Simulation summary

DFT-HSE06 run on orthorhombic MgZn2HgSe4 (Fmm2, no. 42) finished: computed energy gap = 1.94 eV
DFT-HSE06 run on cubic KBiHfTiO6 (F-43m, no. 216) finished: computed lowest direct bandgap = 2.471 eV
DFT-r2SCAN run on Hg3Zn5S6Te2 (P3m1), -1% uniaxial strain along [0001] finished: atomic volume = 24.0 Å³ per atom
DFT-PBEsol run on Ag6In2BiSb (P-6m2) finished: density of states within about 0.2 eV of the Fermi energy = 0.420 states/eV per atom
rVV10 run on rhombohedral COS (R3m, no. 160), at 3 GPa finished: lowest zone-center optical phonon frequency (negative if imaginary) = 153.7 cm⁻¹
HISS run on trigonal Cs2PuCl6 (P-3m1, no. 164) finished: atomic volume = 33.5 Å³ per atom [lab value: volume = 32.26 Å³/atom (diffraction)]
DFT (LDA) run on MgFeRh4Al2 (P4/mmm) finished: computed energy gap = 0.00 eV
DFT-PBEsol run on orthorhombic CoGe2 (Cmce, no. 64), +1.5% biaxial strain in the (100) plane finished: atomic volume = 14.3 Å³ per atom
DFT-r2SCAN run on trigonal HgMn3Se3Te (P3m1, no. 156) (remark: not the ground state) finished: atomic volume = 28.1 Å³ per atom
DFT-PBEsol run on tetragonal BaPtGe3 (I4mm, no. 107) finished: density of states within about 0.2 eV of the Fermi energy = 0.347 states/eV per atom
DFT-PBEsol run on trigonal YGeTaO6 (P-31c, no. 163) finished: ΔEf = -2.76 eV/atom
rev-vdW-DF2 run on triclinic Mo2O2ICl7 (P1, no. 1), +1.5% biaxial strain in the (100) plane, other dimensions held finished: strain energy = 0.967 meV atom⁻¹, average in-plane stress (tensile positive) = 0.604 GPa